First-principles data

With HSE06 hybrid DFT, we obtain for Ga2Se3 in I41md a lattice constant a of 7.125 Å, a lattice constant c of 11.18 Å, a density of 4.406 g/cm³, a mean distance to the nearest neighbour of 2.383 Å and a mean distance from Ga to its 4 nearest neighbours of 2.431 Å.
Calculations on a Cl_B center in AlB2-type B2V (1 out of 16) with DFT-LDA (remark: doubtful: it includes the strain energy of another functional's geometry) yield a substitution energy of 8.6 eV.
With r2SCAN meta-GGA, we obtain for an O_F center in tetragonal AtFRa in P4/nmm (1 out of 8) a substitution energy of 3.9 eV.
With r2SCAN meta-GGA, we obtain for a (100)-oriented surface of tetragonal MnPt2Zr in I4/mmm (film thickness 12.0 Å) a mean distance to the nearest neighbour of 2.777 Å, a distance between the film's outermost nuclei of 10.97 Å and a shortest distance between two atoms of 2.679 Å.
Calculations on a (101) film of Hf2Ni2Ga (about 12 Å thick (on the ordered crystal's own axes)) with SG4 yield a work function of 3.5 eV.
Calculations on a Mo_Zr center in tetragonal SZr in I41md (1 out of 18) with DFT (PBEsol) yield a substitution energy of 3.2 eV.
In experiments on Ca3GeO (Pm-3m), a = 4.728 Å (diffraction). With r2SCAN meta-GGA, we obtain for cubic antiperovskite Ca3GeO in Pm-3m a lattice constant a of 4.715 Å.
With HSE06 hybrid DFT, we obtain for a neutral Va_N center (site 2 of 6) in monoclinic Al4BGa3N8 in Cm (supercell size: 48 atoms) a computed widest gap near the Fermi level of 2.427 eV, a computed gap between filled and empty levels of 0.995 eV, a net spin moment of the cell of 1 μB and a largest spin moment on one atom of 0.074 μB.
With SevenNet-l3i5+D3(BJ) (machine-learned potential), we obtain for monoclinic FKSe2Zr in P21/m (remark: without LO-TO splitting) a top optical phonon of 526 cm⁻¹.
Calculations on tetragonal In6Pd4Sr in I-42m with mBEEF yield a computed band gap of 0.0 eV.
Calculations on As substituting for Pd in PdSe2 in Pa-3 (1 in 8) with N12 yield a density of states within about 0.4 eV of the Fermi level of 0.536 states/eV per atom.
Calculations on a (10-11)-oriented surface of rhombohedral Co6W7 in R-3m (film thickness 4.1 Å) with HSE06 hybrid DFT yield a density of states within about 0.2 eV of the Fermi level of 0.811 states/eV per atom.